Calculated properties

Crystal & Space group & Case & experimental value & Functional & Remark & Calculated min. direct gap [eV] \\
\hline
LaYAlGaO$_{6}$ & R3 & - & - & PBE0@PBE & - & 6.988 \\
delafossite LaCuO2 & R-3m & -1.5% biaxial strain in the (0001) plane & - & HSE06+D3(BJ) & doubtful: the step to a band edge, which was taken from another method's bands, may not hold here & 4.250 \\
In2AlAs3 & P3m1 & -3% uniaxial strain along [1-100], other dimensions held & - & HSE03 & - & 0.907 \\
rutile SnO$_{2}$ & - & +2.4% biaxial strain in (110), no Poisson relaxation & unstrained SnO2 (P42/mnm): band gap = 3.6 eV (300 K, optical) & HSE06@PBE & - & 1.774 \\